Experiment gives LiMn2O4 (Fd-3m) a formation enthalpy of -1381 kJ/mol (298 K). r2SCAN+U+rVV10 predicts that orthorhombic LiMn2O4 [Imma, #74] has a ΔE_f of -2.07 eV atom⁻¹.